DFT results

double hexagonal close-packed Mg was studied in revTPSS, where its V/N equals 22.7 Å3/atom. In experiments on LaFeO3 (Pnma), the ordered moment is 4.6 μB (for Fe). Within PBEsol+U, cubic LaFeO3 in Pm-3m is found to have a highest spin magnetic moment among all atomic sites of 4.357 μ_B. HfO2 in Pca21 (+1.6% uniaxial strain along [010], other dimensions held) was studied in SCAN, where its hole effective mass (harmonic mean over directions) equals 1.835 m0. Within PBE, CoF3 in R-3c (+3.6% shear deformation between [11-20] and [0001]) is found to have a net magnetization of 0.54 Bohr magnetons per atom. Within PBEsol, Ni3N4 in Fd-3m is found to have a D(E) averaged from about 0.4 eV below to about 0.4 eV above EF of 0.554 states/eV per atom, a G_Hill of 75.92 GPa, a Hill Young's modulus EH of 208.3 GPa, an elastic stiffness constant C11 of 344.4 GPa, an elastic stiffness constant C12 of 233.8 GPa and an elastic stiffness constant C44 of 93.88 GPa. An ultrathin sheet of InBiSb4Se6Te3 was studied in RPBE (remark: doubtful), where its ionization potential equals 5.25 eV. Within LDA, IrNiGe2 in Pmn21 is found to have a calculated VBM–CBM gap of 0.00 eV. Within LDA, CuAu-ordered GaAs0.5Sb0.5 in P-4m2 (-1.2% equibiaxial strain in (001)) is found to have a strain energy of 2.356 meV per atom and an average in-plane stress (σxx + σyy)/2 (tensile > 0) of -1.291 GPa. Within LDA, NiSi in Pmmn (uniaxial [010] strain of -1.2%) is found to have a D(E) averaged from about 0.2 eV below to about 0.2 eV above EF of 0.269 states/eV per atom, a ⟨vF⟩ of 5.927 10⁵ m/s, a strain energy of 0.402 meV per atom and a uniaxial stress σ (positive in tension) of -0.928 GPa. Within PBE, ε-CoSi (+3.6% equibiaxial strain in (001)) is found to have a strain energy of 30.90 meV per atom and an average in-plane stress (σxx + σyy)/2 (tensile > 0) of 11.89 GPa. Experiment gives unstrained CdTeMoO6 (tetragonal, P-421m) a band gap of 3.59 eV. CdTeMoO6 in P-421m (+2.4% biaxial strain in the (001) plane) was studied in LDA, where its calculated VBM–CBM gap equals 2.98 eV. Experiment gives unstrained ZnSe (zincblende, F-43m) a static permittivity of 9.2. Within PBEsol, zinc-blende ZnSe in F-43m (-0.5% biaxial strain in the (001) plane) (remark: doubtful) is found to have an εs of 10.3. BaCuSnO4 in I4mm was studied in PBEsol, where its lattice parameter a equals 3.819 angstrom, its c-axis length equals 13.02 angstrom, its D_calc equals 6.708 g/cc, its avg. NN distance rNN equals 2.106 angstrom, its smallest first-neighbour distance of oxygen equals 1.910 angstrom and its distance from oxygen to the furthest atom in its first coordination sphere equals 2.140 angstrom. Cd2HgZnS4 in P3m1 was studied in PBEsol, where its me* equals 0.09 m0. Within MACE-MPA-0 (machine-learned potential), Ti3LaB in Pm-3m is found to have a G_Hill of 16.50 GPa, a Hill Young's modulus EH of 45.44 GPa, an elastic stiffness constant C11 of 119.4 GPa, an elastic stiffness constant C12 of 32.66 GPa, an elastic stiffness constant C44 of 7.47 GPa and a νH of 0.377. As measured, unstrained SiO2 (P3221) has a highest zone-centre phonon of 1157 cm⁻¹ (1.5 K, infrared reflectivity fit). low quartz (SiO2) (+2% (0001) biaxial strain, out-of-plane dimension fixed) was studied in BKS (force field) (remark: without LO-TO splitting), where its ω_max(Γ) equals 1227 cm⁻¹. Sr2TiSnO6 in P4/mmm (external pressure of 8 GPa) was studied in LAK, where its V/N equals 12.4 Å3/atom. In the lab, RbCl (Fm-3m) shows a volume of 35.60 Å³/atom (diffraction). RbCl in P63/mmc was studied in LDA, where its V/N equals 38.9 Å3/atom. BP in P-6m2 (+1% equibiaxial strain in (0001)) was studied in LDA, where its strain energy equals 5.006 meV per atom and its average in-plane stress (σxx + σyy)/2 (tensile > 0) equals 5.221 GPa. CoAg in R-3m (uniaxial [0001] strain of +0.75%) was studied in MACE-MPA-0 (machine-learned potential), where its strain energy equals 0.403 meV per atom and its uniaxial stress σ (positive in tension) equals 1.199 GPa. Within PBE, MoN in P63/mmc (+1% equibiaxial strain in (0001)) is found to have a perpendicular strain ε⊥ along the (0001) normal of -0.503 %. YSc2InN4 in I-4m2 (+2.4% biaxial strain in the (110) plane, other dimensions held) was studied in PET-OMat-S (machine-learned potential), where its strain energy equals 17.85 meV per atom and its average in-plane stress (σxx + σyy)/2 (tensile > 0) equals 9.012 GPa. TiTaCSi in R3m was studied in SevenNet-l3i5 (machine-learned potential), where its bulk elastic modulus equals 163 GPa. Ge3Hf3N8 in P-6 was studied in PBE (remark: doubtful), where its enthalpy of formation equals -0.63 eV/atom.